Computed values

rock-salt AgCl (Fm-3m) / DFT-PBEsol / calculated smallest direct gap 3.064 eV; vs experiment: smallest direct gap 5.15 eV (single crystal, direct transition at zone centre)
BaPbSSe (R3m, rhombohedral) / MN12-SX / calculated smallest direct gap 2.517 eV
SnSi5P8 (Pm, monoclinic) / hybrid DFT (HSE06) (remark: doubtful: the cells may differ in a second way, such as a distortion that only some of them made, so their differences needn't come from the stated change) / calculated smallest direct gap 0.623 eV
PdP2 (palladium diphosphide) (C2/c, monoclinic), -0.8% uniaxial strain along [001] / GW (G0W0@r2SCAN) / calculated smallest direct gap 1.013 eV
Hf3PtSe8 (P-3m1, trigonal), +0.8% biaxial strain in the (0001) plane / HSEsol+SOC / calculated smallest direct gap 1.544 eV
Lu2In3Ga3N8 (P3m1, trigonal), on the lattice of Sc2In3Ga3N8 / hybrid DFT (HSE06) / calculated smallest direct gap 1.790 eV
GaAl2N3 (P-3m1), at 2 GPa / hybrid DFT (HSE06) / calculated smallest direct gap 5.634 eV; vs experiment: GaAl2N3 (alloy, P63mc): band gap 4.87 eV (film, optical transmittance and reflectance)
Li2CaCd2Te4 (C2/m, monoclinic) / DD-PBE0 / calculated smallest direct gap 2.392 eV
Mg2Zn2SeTe3 (P-4m2, tetragonal) / DFT-PBEsol / calculated smallest direct gap 1.582 eV
Sr2GeTe2F2 (P-4m2, tetragonal) / LC-ωPBE / calculated smallest direct gap 5.784 eV
Mg2Zn2SnPbO8 (C2/m, monoclinic), on the lattice of Mg2Zn2SnGeO8 / DFT-PBEsol / calculated smallest direct gap 1.696 eV
GaAl4Sb5 (I-4m2) / hybrid DFT (HSE06) / calculated smallest direct gap 1.488 eV; vs experiment: Al0.8Ga0.2Sb (alloy, F-43m): band gap 1.49 eV (300 K, cast ingot, p-type 8.6e17 to 2.8e18 cm-3, optical)
In3AlAs2Sb2 (Pmm2, orthorhombic) / GW (G0W0@r2SCAN) / calculated smallest direct gap 0.519 eV
MgTl2SiSe4 (I-42m, tetragonal) / DD-RSH-CAM+SOC / calculated smallest direct gap 1.242 eV
Mg2Zn2S3Se (Pm, monoclinic), +0.8% uniaxial strain along [010] / PBEsol+D3(BJ) / calculated smallest direct gap 2.342 eV
weberite-type La3TaO7 (Cmcm, orthorhombic), -3% uniaxial strain along [010] / DFT-PBEsol / calculated smallest direct gap 3.457 eV; vs experiment: unstrained La3TaO7 (orthorhombic weberite, Cmcm): band gap 4.6 eV
BiGaO3 (R3c) / GW (G0W0@r2SCAN) / calculated smallest direct gap 4.403 eV
CsAgPo (P4/nmm, tetragonal), +2% biaxial strain in the (001) plane / CAM-B3LYP+SOC / calculated smallest direct gap 2.447 eV / strain energy 2.506 meV/atom / mean in-plane stress (negative in compression) 0.502 GPa
GaBNP (P3m1), -4.5% biaxial strain in the (10-10) plane / Hartree-Fock / calculated smallest direct gap 7.926 eV
Rb3NbSeTe3 (R3m, rhombohedral) / hybrid DFT (HSE06) / calculated smallest direct gap 1.914 eV
RbIn4I5 (I4/m, tetragonal), +2.25% biaxial strain in the (001) plane / hybrid DFT (HSE06) / calculated smallest direct gap 2.541 eV / strain energy 4.153 meV/atom / mean in-plane stress (negative in compression) 0.598 GPa
Na2Bi2O2SSe (P4mm), +1.5% uniaxial strain along [001] / hybrid DFT (HSE06) / calculated smallest direct gap 2.117 eV
Cs2TlCl3 (Immm, orthorhombic), -1.5% biaxial strain in the (001) plane / SCAN0 / calculated smallest direct gap 6.043 eV
MgBeZn2S4 (R3m, rhombohedral) / hybrid DFT (HSE06) / calculated smallest direct gap 3.880 eV
PbCdSn2Te4 (C2/m, monoclinic) / mTASK / calculated smallest direct gap 1.147 eV
tetradymite Bi2Te2S, +2.25% shear strain between [1-100] and [0001] / GW (G0W0@HSE06) / calculated smallest direct gap 0.763 eV; vs experiment: unstrained Bi2Te2S (R-3m): band gap 0.22 eV (polycrystal, from the Seebeck coefficient against temperature)
YVN2 (P63/mmc, hexagonal) / DFT (r2SCAN) (remark: doubtful: the gap is so narrow that the bands may be crossed or inverted) / calculated smallest direct gap 0.404 eV
BaSe2Te (Cc, monoclinic) / hybrid DFT (HSE06) (remark: doubtful: it relaxed to a cell whose proportions differ from the given one's by over 8%) / calculated smallest direct gap 2.462 eV / m_h* (harmonic average over directions) 0.775 m_e / modulus of rigidity (Hill average) 7.98 GPa / modulus of elasticity (Hill average) 20.84 GPa / Poisson's ratio (Hill) 0.306 / longitudinal wave velocity of the polycrystalline aggregate 2.501 km s⁻¹
AlPSiS (P3m1, trigonal), on the lattice of AlAsSiS / PBEsol0 / calculated smallest direct gap 3.316 eV
CaTi2O5 (Pmmn) / WC / calculated smallest direct gap 2.970 eV
RbTaF6 (rubidium hexafluorotantalate(V)) (Fm-3m, cubic), +3% uniaxial strain along [111] / GW (G0W0@r2SCAN) / calculated smallest direct gap 11.41 eV
Cd2Pb2ZnSe5 (R3m) / revTPSS / calculated smallest direct gap 0.905 eV